At the r2SCAN meta-GGA level, a CoNi3P8(02-21) slab [R-3, rhombohedral] (NSP calculation) shows a γ_surf of 1.28 J m-2.
According to r2SCAN+rVV10, Er2RhSi3 [Fmmm, orthorhombic] has a V/N of 18.5 Å³/atom. Experimentally, Er2RhSi3 (P-62c) has a volume of 18.24 Å³/atom (diffraction).
At the r2SCAN+rVV10 level, Be2(NH3)Te2 [Cmc21, orthorhombic] shows a magnetic moment per atom of 0.00 μB per atom.
At the r2SCAN meta-GGA level, the (331) surface of Hf2RePt [Fm-3m] shows a workfunction of 4.11 eV.
At the r2SCAN+rVV10 level, a silicon ditelluride(100) slab [I213, cubic] shows a γ_surf of 0.34 J m-2.
According to r2SCAN+rVV10, LiAgSiS3 [P21/c, monoclinic] has a D_calc of 3.18 g/cm3, an energy above the lowest-energy combination of other phases of 7 meV per atom and a cohesion energy of 3.97 eV per atom.
At the r2SCAN+U+rVV10 level, Cu3O2(BO3) [P21/c, monoclinic] shows a site magnetic moment (max.) of 0.67 μ_B, a volume magnetization μ_0M of 0.00 T and a magnetic energy difference ΔE = E_other − E_FM (lowest-energy other order) of -9 meV per magnetic atom.
At the HSE06 hybrid DFT level, Cs16Rb8La8H4OF42 [P1, triclinic] shows a computed band gap with SOC of 4.43 eV.
According to DD-RSH-CAM with spin-orbit coupling, Cs2AgVSe4 [Fddd, orthorhombic] has a computed energy gap of 2.43 eV.
At the r2SCAN+rVV10 level, La3BiTe3 [R3c, rhombohedral] shows a magnetic moment per atom of 0.00 μB per atom.
According to r2SCAN meta-GGA, Y2WC2Se2 [I4/mmm, tetragonal] has a shear modulus of 58 GPa and a Young modulus of 146 GPa.
According to r2SCAN meta-GGA, MgB2C2 [Pnnm, orthorhombic] has a V/N of 9.2 Å³/atom.